First-principles data

Crystal, Space group, System, Functional, Remark, Result, measured
CaCdGa3, I-4m2, -, DFT-r2SCAN, -, crystallographic density D_x 5.746 g/cm^3; average distance from each atom to its closest neighbor 2.705 Å; cell parameter a 4.319 Å; unit-cell edge length c 11.21 Å; average bond length from Cd to its 4 closest atoms 2.676 Å, -
TiMgGa, P63/mmc, -, DFT-PBEsol, -, mean atomic volume 16.7 Å³/atom, -
NaNbO3, Pm-3m, -, DFT-HSE06, -, computed band gap 3.00 eV, "optical gap 3.29 eV (cubic, powder, polymerised gel synthesis, UV-visible absorption)"
ZrTiSi2, Pmn21, -, rev-vdW-DF2, doubtful: it includes the strain energy of another functional's geometry, formation energy per atom -0.84 eV atom⁻¹, -
wurtzite HgTe, P63mc, -, Stillinger-Weber (force field), -, mean atomic volume 33.7 Å³/atom, HgTe (F-43m): volume 33.85 Å³/atom (diffraction)
ScInSe2, R3m, -, PET-OMat-S (machine-learned potential), -, formation energy per atom -1.18 eV atom⁻¹, -
BaSr2CaIr4, Pm, superlattice period 1 + 1, DFT-r2SCAN, -, formation energy per atom -0.34 eV atom⁻¹, -
LaYMnRh2, Pmmm, superlattice period 1 + 1, DFT-r2SCAN, -, mean atomic volume 21.4 Å³/atom, -
Zn4S2SeTe, I-4, -, DFT-PBEsol, -, mean atomic volume 22.0 Å³/atom, -
CoNiFeCu, Pmm2, superlattice period 1 + 1, DFT-r2SCAN, doubtful: it includes the strain energy of another functional's geometry, formation energy per atom 0.06 eV atom⁻¹, -
Cd2HgSe2Te, Imm2, -, PBEsol+D3, doubtful: the gap is so narrow that the bands may be crossed or inverted, computed band gap 0.14 eV, -
Pd2S, P63/mmc, -, optPBE-vdW, -, DOS near E_F (about ±0.4 eV) 0.587 states/eV per atom, -